Computed values

According to r²SCAN, tetragonal Ti4IrAu in P4/mmm (cell parameters taken from Ti4IrCu) has a D(E) averaged from about 0.2 eV below to about 0.2 eV above E_F of 0.442 states/eV per atom.
At the r2SCAN+D3(BJ) level, 1T-VS2 in P-3m1 (uniaxial strain ∥ [11-20]: +2.4%) shows a calculated VBM–CBM gap of 0.0 eV.
According to r²SCAN, orthorhombic NiZnGa in Amm2 has a D(E) averaged from about 0.2 eV below to about 0.2 eV above E_F of 0.377 states/eV per atom.
Measurements on GaSb (F-43m) find a shear modulus of 35.4 GPa (zincblende, isotropic polycrystal average), a Young's modulus of 88 GPa (zincblende, isotropic polycrystal average), a C11 of 88.4 GPa (cubic, single crystal), a C12 of 40.33 GPa (298 K, ultrasonic wave velocities), a C44 of 43.24 GPa (single crystal, 293 K, ultrasonic) and a Poisson's ratio of 0.3 (sphalerite). According to PET-OMAD-S (machine-learned potential), zinc-blende GaSb in F-43m has a Hill-averaged shear modulus G_H of 26.07 GPa, an E_Hill of 66.22 GPa, an elastic modulus C11 of 70.71 GPa, an elastic modulus C12 of 36.60 GPa, an elastic modulus C44 of 34.65 GPa and a Hill-averaged Poisson ratio of 0.270.
According to PBEsol+U, trigonal BaLaPd2Sb2 in P-3m1 has a D(E) averaged from about 0.2 eV below to about 0.2 eV above E_F of 0.426 states/eV per atom.
According to OFR2, MgScCu4 in F-43m has an enthalpy of formation of -0.2 eV/atom.
According to PET-OMat-S (machine-learned potential), hexagonal Mo6As5P in P-62m has an enthalpy of formation of -0.3 eV/atom.
At the GGA-PBEsol level, rhombohedral In3Ga2P2Sb3 in R3m shows an average volume per atom of 29 A^3/atom.